Relaxed structures from a DFT study of vanadium (V, which isn't a vacancy) on Hf's site in HfSiO4 (I41/amd)

They can include metastable forms and reference structures, such as a clean host or a free molecule. Learned potentials proposed many of the starting structures, and made any amorphous part.

A periodic cell (Hf15O64Si16V, charge -3, net moment 2 μB), relaxed in DD-RSH-CAM:
96
Lattice="6.5812 -6.5812 5.9708 6.5812 6.5812 5.9708 -6.5812 -6.5812 5.9708" pbc="T T T"
O -1.202 -1.655 2.663
O 1.217 -1.647 2.676
Si 0.001 -1.65 3.732
Hf 3.298 1.645 3.747
O 3.293 -2.854 4.155
O 3.293 -0.45 4.151
O -0.001 -2.863 4.793
O 0.007 -0.45 4.807
Hf -0.003 -4.938 5.23
Si 3.297 -1.65 5.246
O -4.488 -4.946 5.644
O 2.08 -4.937 5.64
O 4.488 -4.946 5.627
O 4.491 1.65 5.642
O -2.079 -4.937 5.658
O 2.081 1.637 5.657
O 2.044 -1.65 6.271
O 4.447 -1.647 6.339
Si -3.292 -4.939 6.721
Si 3.292 -4.941 6.712
Hf 0.002 -1.647 6.726
Si 3.295 1.639 6.721
Hf 6.579 4.931 6.708
V 6.577 -1.648 7.016
O -0.014 -6.13 7.146
O 6.597 -3.79 7.11
O -0.021 -3.732 7.114
O 6.579 0.486 7.115
O 6.602 -6.184 7.161
O 6.582 2.893 7.177
O 3.294 -6.167 7.747
O -3.293 -6.149 7.787
O -3.289 -3.742 7.797
O 3.285 -3.728 7.759
O 3.289 0.44 7.798
O 3.296 2.851 7.788
Hf -3.284 -8.228 8.22
Hf 3.285 -8.213 8.237
Si 6.614 -4.951 8.207
Si -0.03 -4.918 8.218
Hf 3.326 -1.669 8.207
Si 6.583 1.649 8.201
O -1.21 -8.23 8.597
O 1.202 -8.233 8.592
O -1.211 -1.65 8.634
O 1.197 -1.638 8.621
O 7.843 -1.651 8.775
O 5.326 -1.639 8.77
O -1.264 -4.899 9.249
O 5.457 -4.952 9.313
O 1.143 -4.867 9.283
O 7.832 -4.942 9.282
O 5.383 1.64 9.296
O 7.786 1.641 9.293
Si -0.001 -8.231 9.7
Hf 3.284 -4.935 9.708
Si -0.001 -1.647 9.709
Hf 3.285 1.637 9.697
Hf 9.878 1.637 9.708
Si 6.581 -1.649 9.756
O 3.293 -9.481 10.136
O 3.303 -7.105 10.106
O 9.891 -2.86 10.138
O 3.245 -2.785 10.121
O 9.89 -0.434 10.143
O 3.274 -0.389 10.155
O 0.001 -9.536 10.592
O -0.012 -6.937 10.605
O 6.585 -2.854 10.834
O -0.01 -2.846 10.791
O 0.001 -0.436 10.779
O 6.582 -0.437 10.828
Hf 0.003 -11.455 11.214
Si 3.291 -8.263 11.212
Hf 0.021 -5.007 11.193
Hf 6.565 -4.942 11.183
Si 3.279 -1.618 11.196
Si 9.877 -1.649 11.2
O 2.081 -4.928 11.653
O 4.52 -4.943 11.67
O 4.535 -8.25 12.257
O 2.143 -8.247 12.316
O 8.666 -1.653 12.263
O 11.076 -1.651 12.278
O 2.089 -1.629 12.294
O 4.487 -1.636 12.273
Si 3.291 -4.94 12.702
Hf 6.581 -1.648 12.715
O 6.584 -6.149 13.1
O 6.585 -3.739 13.127
O 3.291 -6.139 13.784
O 3.288 -3.731 13.777
Hf 3.254 -8.234 14.159
Si 6.581 -4.953 14.186
O 5.359 -4.985 15.232
O 7.799 -4.985 15.236

A periodic cell (Hf15O64Si16V, charge -3, net moment 4 μB), relaxed in DD-RSH-CAM with forces of up to 0.21 eV/Å left:
96
Lattice="6.5812 -6.5812 5.9708 6.5812 6.5812 5.9708 -6.5812 -6.5812 5.9708" pbc="T T T"
O -1.216 -1.649 2.668
O 1.203 -1.642 2.656
Si -0.001 -1.645 3.724
Hf 3.296 1.649 3.725
O 3.281 -2.776 4.13
O 3.289 -0.398 4.156
O -0.007 -2.846 4.798
O 0.001 -0.433 4.785
Hf 0.014 -4.934 5.203
Si 3.294 -1.614 5.233
O -4.487 -4.945 5.632
O -2.083 -4.932 5.647
O 2.08 1.64 5.649
O 4.49 1.65 5.635
O 2.066 -4.933 5.689
O 4.499 -4.948 5.672
O 2.048 -1.629 6.275
O 4.441 -1.631 6.338
Si -3.295 -4.935 6.714
Si 3.292 -4.936 6.724
Hf 0 -1.647 6.717
Si 3.293 1.644 6.711
Hf 6.583 4.935 6.7
V 6.59 -1.648 7.011
O -0.003 -6.137 7.145
O 6.585 -3.781 7.105
O -0.002 -3.727 7.121
O 6.569 0.493 7.101
O 6.581 -6.188 7.168
O 6.564 2.889 7.156
O -3.296 -6.143 7.783
O 3.294 -6.144 7.799
O -3.289 -3.738 7.792
O 3.29 -3.738 7.807
O 3.29 0.446 7.787
O 3.294 2.855 7.777
Hf -3.283 -8.243 8.227
Hf 3.283 -8.234 8.211
Si 0.001 -4.924 8.205
Si 6.581 -4.943 8.192
Hf 3.328 -1.639 8.181
Si 6.551 1.653 8.199
O -1.202 -8.225 8.586
O 1.21 -8.226 8.591
O -1.197 -1.656 8.614
O 1.212 -1.646 8.626
O 7.837 -1.656 8.763
O 5.319 -1.645 8.768
O -1.218 -4.891 9.255
O 1.222 -4.891 9.252
O 5.377 -4.936 9.283
O 7.781 -4.936 9.286
O 5.333 1.646 9.274
O 7.713 1.654 9.302
Si 0.001 -8.226 9.694
Hf 3.285 -4.933 9.702
Si 0.002 -1.647 9.701
Si 6.581 -1.647 9.749
Hf 3.283 1.642 9.701
Hf 9.878 1.64 9.698
O 3.289 -9.426 10.115
O 3.289 -7.021 10.117
O 3.272 -2.863 10.135
O 9.89 -2.903 10.147
O 9.916 -0.507 10.115
O 3.271 -0.437 10.131
O 0.011 -9.52 10.598
O -0.001 -6.921 10.587
O 0 -2.858 10.77
O 6.58 -2.86 10.819
O 0.009 -0.448 10.782
O 6.577 -0.441 10.825
Hf -0.017 -11.449 11.185
Si 3.283 -8.225 11.208
Hf -0.005 -5 11.206
Hf 6.587 -4.939 11.193
Si 9.883 -1.677 11.19
Si 3.286 -1.648 11.192
O 2.092 -4.932 11.59
O 4.502 -4.941 11.603
O 4.536 -8.226 12.233
O 2.133 -8.228 12.303
O 8.674 -1.656 12.265
O 11.075 -1.663 12.284
O 2.086 -1.644 12.269
O 4.497 -1.642 12.255
Si 3.29 -4.936 12.673
Hf 6.582 -1.648 12.706
O 6.599 -6.146 13.078
O 6.593 -3.746 13.109
O 3.296 -6.147 13.723
O 3.287 -3.711 13.71
Hf 3.256 -8.21 14.17
Si 6.61 -4.957 14.181
O 5.434 -5.008 15.244
O 7.842 -4.98 15.214

A periodic cell (Hf15O64Si16V, charge -3, net moment 2 μB), relaxed in HSE06 with forces of up to 0.16 eV/Å left:
96
Lattice="6.5812 -6.5812 5.9708 6.5812 6.5812 5.9708 -6.5812 -6.5812 5.9708" pbc="T T T"
O -1.211 -1.654 2.661
O 1.224 -1.647 2.675
Si 0.001 -1.649 3.731
Hf 3.296 1.644 3.743
O 3.299 -2.861 4.155
O 3.299 -0.446 4.152
O -0.001 -2.869 4.794
O 0.006 -0.442 4.808
Hf -0.006 -4.937 5.227
Si 3.31 -1.652 5.251
O -4.496 -4.947 5.643
O 2.074 -4.937 5.641
O 4.495 -4.947 5.628
O 4.498 1.651 5.64
O -2.072 -4.937 5.658
O 2.074 1.636 5.656
O 2.046 -1.652 6.273
O 4.473 -1.649 6.345
Si -3.293 -4.94 6.722
Si 3.292 -4.942 6.715
Hf 0 -1.647 6.725
Si 3.295 1.64 6.721
Hf 6.58 4.932 6.708
V 6.576 -1.649 7.033
O -0.005 -6.137 7.146
O 6.588 -3.771 7.104
O -0.013 -3.726 7.113
O 6.581 0.469 7.107
O 6.594 -6.187 7.161
O 6.584 2.894 7.174
O -3.293 -6.159 7.788
O 3.293 -6.172 7.757
O -3.29 -3.732 7.797
O 3.285 -3.724 7.768
O 3.29 0.432 7.798
O 3.296 2.858 7.79
Hf -3.283 -8.226 8.218
Hf 3.283 -8.22 8.236
Si -0.021 -4.918 8.221
Si 6.604 -4.941 8.204
Hf 3.321 -1.662 8.208
Si 6.584 1.639 8.197
O -1.213 -8.23 8.603
O 1.207 -8.232 8.598
O -1.218 -1.65 8.631
O 1.205 -1.64 8.618
O 7.854 -1.65 8.771
O 5.315 -1.64 8.767
O -1.264 -4.896 9.25
O 1.166 -4.864 9.285
O 5.435 -4.946 9.312
O 7.829 -4.937 9.281
O 5.378 1.635 9.294
O 7.793 1.635 9.292
Si 0 -8.231 9.712
Hf 3.286 -4.935 9.708
Si -0.001 -1.649 9.708
Hf 3.286 1.638 9.7
Hf 9.878 1.639 9.706
Si 6.582 -1.649 9.75
O 3.286 -9.478 10.136
O 3.296 -7.083 10.105
O 9.892 -2.865 10.138
O 3.245 -2.807 10.118
O 9.891 -0.426 10.141
O 3.273 -0.391 10.154
O 0.002 -9.544 10.603
O -0.01 -6.928 10.614
O -0.009 -2.855 10.793
O 6.585 -2.86 10.831
O 0.001 -0.431 10.78
O 6.582 -0.432 10.825
Hf 0.005 -11.464 11.213
Si 3.277 -8.253 11.212
Hf 0.014 -4.999 11.192
Hf 6.572 -4.943 11.182
Si 3.278 -1.627 11.194
Si 9.877 -1.648 11.201
O 2.076 -4.927 11.643
O 4.524 -4.943 11.66
O 2.117 -8.239 12.317
O 4.533 -8.243 12.254
O 8.657 -1.651 12.265
O 2.082 -1.636 12.294
O 4.496 -1.643 12.271
O 11.083 -1.649 12.281
Si 3.291 -4.939 12.699
Hf 6.58 -1.648 12.715
O 6.582 -6.155 13.097
O 6.584 -3.732 13.125
O 3.29 -6.146 13.781
O 3.288 -3.724 13.775
Hf 3.259 -8.236 14.16
Si 6.58 -4.954 14.186
O 5.351 -4.988 15.233
O 7.806 -4.988 15.237

A periodic cell (Hf15O64Si16V, charge -1, net moment 2 μB), relaxed in DD-RSH-CAM with forces of up to 0.25 eV/Å left:
96
Lattice="6.5812 -6.5812 5.9708 6.5812 6.5812 5.9708 -6.5812 -6.5812 5.9708" pbc="T T T"
O -1.208 -1.644 2.66
O 1.209 -1.644 2.659
Si 0.001 -1.65 3.729
Hf 3.301 1.654 3.735
O 3.318 -0.44 4.148
O 3.307 -2.848 4.157
O -0.001 -2.858 4.798
O -0.001 -0.45 4.813
Hf 0.003 -4.945 5.213
Si 3.342 -1.641 5.239
O -4.491 -4.943 5.638
O -2.085 -4.935 5.639
O 2.085 -4.935 5.642
O 4.492 -4.943 5.64
O 2.082 1.643 5.649
O 4.486 1.66 5.633
O 2.107 -1.641 6.292
O 4.529 -1.631 6.324
Si -3.29 -4.936 6.715
Si 3.291 -4.937 6.717
Hf 0.002 -1.648 6.719
Si 3.292 1.65 6.716
Hf 6.579 4.925 6.702
V 6.581 -1.756 6.864
O 6.582 -6.152 7.139
O -0.001 -6.139 7.147
O 6.582 -3.754 7.139
O 0 -3.729 7.107
O 6.582 0.413 7.095
O 6.582 2.844 7.151
O -3.284 -6.141 7.791
O 3.285 -6.142 7.791
O -3.302 -3.733 7.786
O 3.303 -3.731 7.786
O 3.283 0.45 7.795
O 3.297 2.855 7.793
Hf -3.28 -8.227 8.217
Hf 3.281 -8.227 8.21
Si 0.001 -4.916 8.206
Si 6.581 -4.948 8.214
Hf 3.32 -1.642 8.188
Si 6.581 1.596 8.183
O -1.201 -8.27 8.614
O 1.202 -8.269 8.616
O 5.377 -1.672 8.647
O 7.785 -1.673 8.646
O -1.206 -1.646 8.618
O 1.207 -1.646 8.62
O 5.377 -4.95 9.293
O 7.787 -4.95 9.292
O -1.221 -4.867 9.254
O 1.221 -4.867 9.255
O 5.38 1.621 9.28
O 7.783 1.621 9.278
Si 0 -8.204 9.717
Hf 3.281 -4.928 9.699
Si 6.581 -1.659 9.711
Si 0 -1.636 9.699
Hf 3.294 1.647 9.698
Hf 9.869 1.646 9.704
O 3.275 -9.428 10.127
O 3.264 -7.023 10.119
O 3.3 -2.847 10.12
O 9.863 -2.848 10.12
O 3.295 -0.436 10.12
O 9.868 -0.435 10.12
O 0 -6.878 10.571
O 0.001 -9.377 10.823
O 6.58 -2.861 10.79
O 0.001 -2.835 10.784
O 0.001 -0.421 10.767
O 6.581 -0.45 10.786
Hf -0.002 -11.467 11.209
Si 3.241 -8.222 11.211
Hf -0.002 -4.973 11.201
Hf 6.584 -4.94 11.199
Si 3.292 -1.642 11.193
Si 9.871 -1.642 11.191
O 2.097 -4.921 11.602
O 4.499 -4.938 11.617
O 2.054 -8.212 12.297
O 4.475 -8.223 12.265
O 2.089 -1.642 12.269
O 4.497 -1.642 12.269
O 8.666 -1.642 12.267
O 11.075 -1.642 12.267
Si 3.29 -4.931 12.686
Hf 6.584 -1.653 12.701
O 6.581 -6.144 13.115
O 6.581 -3.742 13.098
O 3.299 -6.13 13.766
O 3.284 -3.728 13.764
Hf 3.261 -8.223 14.165
Si 6.582 -4.933 14.185
O 5.376 -4.913 15.257
O 7.787 -4.913 15.258
